Calculated properties

| Compound | Symmetry | System | lab value | Theory | Result |
|---|---|---|---|---|---|
| wurtzite cadmium selenide | P6<sub>3</sub>mc | +1% biaxial strain in the (10-10) plane | unstrained CdSe (P63mc): volume 28.05 Å³/atom (diffraction) | DFT-PBEsol | volume 28.5 Å^3/atom |
| Sr<sub>2</sub>Cr<sub>3</sub>As<sub>2</sub>O<sub>2</sub> | I-4m2 | - | Sr2Cr3As2O2 (I4/mmm): ordered moment 2.68 μB (for Cr, neutron powder diffraction) | HISS | density of electronic states g(E) within roughly 0.2 eV on either side of the Fermi level 0.227 states/eV per atom; spin polarization ratio near the Fermi energy 32.58 %; largest atomic spin magnetic moment 3.807 μB |